Q: What does PET-OMat-S (machine-learned potential) give for AlIn [P4/mmm] (remark: doubtful: it relaxed to a cell whose proportions differ from the given one's by over 8%)?
A: The isotropic shear modulus μ (Hill approximation) is 4.80 GPa, the polycrystalline Young's modulus (Hill) is 13.94 GPa, the C11 is 61.34 GPa, the C12 is 48.09 GPa, the C13 is 39.51 GPa and the C33 is 56.01 GPa.

Q: What does MACE-MPA-0+D3(BJ) (machine-learned potential) give for Na3Cl2I [P-6m2]?
A: The isotropic shear modulus μ (Hill approximation) is 7.31 GPa, the polycrystalline Young's modulus (Hill) is 19.64 GPa, the C11 is 37.35 GPa, the C12 is 14.87 GPa, the C13 is 8.22 GPa and the C33 is 51.17 GPa.

Q: What does PET-OMAD-S (machine-learned potential) give for Be2 Ge2 Na1 [P4/nmm, tetragonal]?
A: The isotropic shear modulus μ (Hill approximation) is 38.88 GPa, the polycrystalline Young's modulus (Hill) is 97.86 GPa, the C11 is 116.9 GPa, the C12 is 45.57 GPa, the C13 is 32.43 GPa and the C33 is 155.4 GPa.

Task: estimate the SevenNet-0 (machine-learned potential) result for SiGe [Pmm2].
Answer: isotropic shear modulus μ (Hill approximation) 33.02 GPa and polycrystalline Young's modulus (Hill) 85.79 GPa

Task: estimate the PET-OMAD-S (machine-learned potential) result for B1 MgTe.
Answer: isotropic shear modulus μ (Hill approximation) 30.86 GPa, polycrystalline Young's modulus (Hill) 77.43 GPa, C11 104.2 GPa, C12 26.79 GPa, C44 26.51 GPa and Hill-averaged Poisson ratio 0.255

Q: What does PET-MAD-S 1.6+D3(BJ) (machine-learned potential) give for Hf1 O8 Si3 [P2/m, monoclinic]?
A: The isotropic shear modulus μ (Hill approximation) is 180.7 GPa, the polycrystalline Young's modulus (Hill) is 445.5 GPa, the Hill-averaged Poisson ratio is 0.233, the longitudinal sound velocity v_l (polycrystalline) is 9.210 km s⁻¹, the speed of sound (shear waves, polycrystal) is 5.435 km s⁻¹ and the θ_D^el is 867.0 K.

Task: estimate the GGA-PBEsol result for GaAlSe3 [R-3].
Answer: isotropic shear modulus μ (Hill approximation) 26.57 GPa, polycrystalline Young's modulus (Hill) 71.45 GPa, C11 128.7 GPa, C12 62.80 GPa, C13 44.14 GPa and C33 129.8 GPa

Q: What does GGA-PBEsol give for Al1 As1 Ga3 Sb3 [R3m, rhombohedral]?
A: The isotropic shear modulus μ (Hill approximation) is 33.01 GPa, the polycrystalline Young's modulus (Hill) is 82.83 GPa, the C11 is 106.0 GPa, the C12 is 34.52 GPa, the C13 is 28.21 GPa and the C33 is 112.7 GPa.

Task: estimate the MACE-MPA-0 (machine-learned potential) result for ordered Mg0.75Zn0.25Se [P-6m2, hexagonal].
Answer: isotropic shear modulus μ (Hill approximation) 18.93 GPa, polycrystalline Young's modulus (Hill) 50.19 GPa, C11 77.29 GPa, C12 55.74 GPa, C13 27.63 GPa and C33 65.48 GPa

Task: estimate the GGA-PBEsol result for Al4InN5 [R-3m].
Answer: isotropic shear modulus μ (Hill approximation) 177.9 GPa, polycrystalline Young's modulus (Hill) 428.5 GPa, C11 514.0 GPa, C12 127.9 GPa and C13 76.36 GPa

Q: What does LDA give for Al1 N4 Sc2 Y1 [P4/mmm, tetragonal] (remark: doubtful)?
A: The isotropic shear modulus μ (Hill approximation) is 149.0 GPa, the polycrystalline Young's modulus (Hill) is 359.9 GPa, the C11 is 392.1 GPa, the C12 is 89.71 GPa, the C13 is 114.0 GPa and the C33 is 430.1 GPa.

Task: estimate the GGA-PBE result for zinc-blende GaN [F-43m].
Answer: isotropic shear modulus μ (Hill approximation) 103.3 GPa, polycrystalline Young's modulus (Hill) 257.8 GPa, total energy per atom referenced to the wurtzite (B4) structure 5.10 meV atom⁻¹, Hill-averaged Poisson ratio 0.248 and estimated Vickers hardness (empirical correlation) 15.59 GPa
Experiment gives it a Knoop hardness of 1830 kgf/mm² (zincblende). Experiment gives GaN (F-43m) a Young's modulus of 293 GPa (film, Berkovich nanoindentation). Experiment gives GaN (P63mc) a shear modulus of 118 GPa and a Poisson's ratio of 0.183 (298 K).

Q: What does GGA-PBEsol give for Mo1 Sn2 [P6222, hexagonal]?
A: The isotropic shear modulus μ (Hill approximation) is 80.41 GPa, the polycrystalline Young's modulus (Hill) is 202.1 GPa, the C11 is 240.8 GPa, the C12 is 71.98 GPa and the C13 is 87.17 GPa.

Task: estimate the PET-MAD-S 1.6 (machine-learned potential) result for Ga1 In2 Lu1 [P4/mmm, tetragonal].
Answer: isotropic shear modulus μ (Hill approximation) 34.06 GPa, polycrystalline Young's modulus (Hill) 86.56 GPa, C11 110.6 GPa, C12 40.75 GPa, C13 42.37 GPa and C33 94.92 GPa

Q: What does Stillinger-Weber (force field) give for ordered Hg0.5Zn0.5Se [P3m1, trigonal]?
A: The isotropic shear modulus μ (Hill approximation) is 22.50 GPa, the polycrystalline Young's modulus (Hill) is 59.87 GPa, the C11 is 100.4 GPa, the C12 is 47.18 GPa, the C13 is 38.57 GPa and the C33 is 84.48 GPa.

Task: estimate the GGA-PBE result for ordered Ta0.25Nb0.75Sb [Pmm2, orthorhombic].
Answer: isotropic shear modulus μ (Hill approximation) 58.94 GPa, polycrystalline Young's modulus (Hill) 153.3 GPa, Hill-averaged Poisson ratio 0.301, longitudinal sound velocity v_l (polycrystalline) 4.748 km s⁻¹, speed of sound (shear waves, polycrystal) 2.535 km s⁻¹ and θ_D^el 303.5 K

Task: estimate the GGA-PBEsol result for zinc-blende GaSb [F-43m, cubic].
Answer: isotropic shear modulus μ (Hill approximation) 30.75 GPa, polycrystalline Young's modulus (Hill) 76.83 GPa, C11 80.26 GPa, C12 36.43 GPa, C44 38.59 GPa and Hill-averaged Poisson ratio 0.249
When it is measured, the shear modulus is 34.2 GPa (isotropic average of measured elastic constants), the Young's modulus is 85 GPa (polycrystal, 298 K), the C11 is 88.42 GPa (zincblende, 298 K), the C12 is 40.4 GPa (cubic, 298 K), the C44 is 43.3 GPa (single crystal, 298 K, adiabatic) and the Poisson's ratio is 0.248 (isotropic average of measured elastic constants).

Task: estimate the GGA-PBE result for wurtzite AlN [P63mc].
Answer: isotropic shear modulus μ (Hill approximation) 120.4 GPa, polycrystalline Young's modulus (Hill) 299.1 GPa, C11 372.8 GPa, C12 127.7 GPa and C13 97.04 GPa
Experiment gives it a shear modulus of 137 GPa (ceramic, 298 K), a Young's modulus of 300 GPa (wurtzite, ceramic), a C11 of 410.5 GPa (single crystal, ultrasonic pulse-echo), a C12 of 149 GPa and a C13 of 99 GPa (wurtzite, 298 K).

Q: What does SevenNet-0 (machine-learned potential) give for Cu1 Na1 O4 Sc2 [C2/m, monoclinic]?
A: The isotropic shear modulus μ (Hill approximation) is 34.21 GPa and the polycrystalline Young's modulus (Hill) is 89.27 GPa.

Task: estimate the PET-MAD-S 1.6 (machine-learned potential) result for Mo2 S9 W1 [P-3m1, trigonal].
Answer: isotropic shear modulus μ (Hill approximation) 31.83 GPa, polycrystalline Young's modulus (Hill) 86.72 GPa, C11 147.1 GPa, C12 72.61 GPa, C13 95.29 GPa and C33 123.8 GPa

Task: estimate the RPBE result for Cl6 Cs2 Re1 [Fm-3m, cubic].
Answer: isotropic shear modulus μ (Hill approximation) 4.38 GPa, polycrystalline Young's modulus (Hill) 11.28 GPa, C11 13.93 GPa, C12 6.39 GPa, C44 4.83 GPa and maximum local spin moment 2.334 μB

Task: estimate the MACE-MPA-0 (machine-learned potential) result for ordered PtS1.75Te0.25 [R3m, rhombohedral].
Answer: isotropic shear modulus μ (Hill approximation) 20.99 GPa, polycrystalline Young's modulus (Hill) 55.69 GPa, C11 80.41 GPa, C12 37.90 GPa, C13 37.90 GPa and C33 95.88 GPa

Task: estimate the PET-OMat-S (machine-learned potential) result for Hf2 N5 Ti2 Zr1 [Cm, monoclinic].
Answer: isotropic shear modulus μ (Hill approximation) 136.0 GPa, polycrystalline Young's modulus (Hill) 346.4 GPa, Hill-averaged Poisson ratio 0.274, longitudinal sound velocity v_l (polycrystalline) 6.878 km s⁻¹, speed of sound (shear waves, polycrystal) 3.838 km s⁻¹ and θ_D^el 571.2 K

Task: estimate the GGA-PBEsol result for marcasite-type FeSe2 [Pnnm, orthorhombic].
Answer: isotropic shear modulus μ (Hill approximation) 102.9 GPa and polycrystalline Young's modulus (Hill) 247.7 GPa